Formula & Symmetry & Case & Method & Result & observed \\
\hline
NiIr$_3$Ga$_4$ & #229 & - & DFT-PBEsol & formation energy per atom -0.38 eV per atom & - \\
W$_2$TiS$_5$Te & #8 & -0.5% biaxial strain in the (001) plane & r2SCAN+D3(BJ) & strain energy E$_s$ 0.435 meV atom⁻¹; ⟨σ$_∥$⟩ (tension positive) -0.590 GPa & - \\
TiMoInC & #186 & - & HSE03 & mean density of states in a window of roughly ±0.2 eV centred on E$_F$ 0.323 states/eV per atom & - \\
V2MoO6 & P-31m & - & DFT (r2SCAN) & total magnetic moment per atom 0.44 μB/atom & - \\
BaLaPd$_2$P$_2$ & #164 & - & DFT-PBEsol & mean density of states in a window of roughly ±0.2 eV centred on E$_F$ 0.261 states/eV per atom & - \\
Ru$_2$CoPt$_4$Ag & #123 & - & DFT-PBEsol & atomic volume 14.3 Å^3/atom & - \\
H$_4$GeNBr$_3$ & #146 & - & OFR2 & m$_e$* 0.71 m₀ & - \\
Al4As3Sb & P-4m2 & - & DFT (r2SCAN) & unit cell dimension a 4.107 Å; c 11.59 Å; ρ 3.861 g/cc; average nearest-neighbor distance ⟨d$_{NN}$⟩ 2.497 Å & - \\
Ti2FeIr2PdZnGa & #24 & under uniaxial strain of +1.2% in the [100] direction & hybrid DFT (HSE06) & calculated band gap 0.00 eV & - \\
Be$_4$FeGe & #216 & - & MACE-MPA-0 (machine-learned potential) & atomic volume 8.8 Å^3/atom & - \\
Sn$_2$TiO$_4$ & #135 & +1.5% uniaxial strain along [110] & DD-RSH-CAM & calculated min. direct gap 2.390 eV & Sn2TiO4 (P42/mbc): optical gap = 1.5 eV (roughly, the onset of the photovoltage, at an unstated temperature, by surface photovoltage spectroscopy, on a powder) \\
FeCo4Pt & P6/mmm & +4.5% shear strain between [0001] and [11-20] & HISS & mean density of states in a window of roughly ±0.2 eV centred on E$_F$ 0.264 states/eV per atom; spin polarization ratio near the Fermi energy -22.26 %; maximum atom-resolved spin moment 3.364 Bohr magnetons & - \\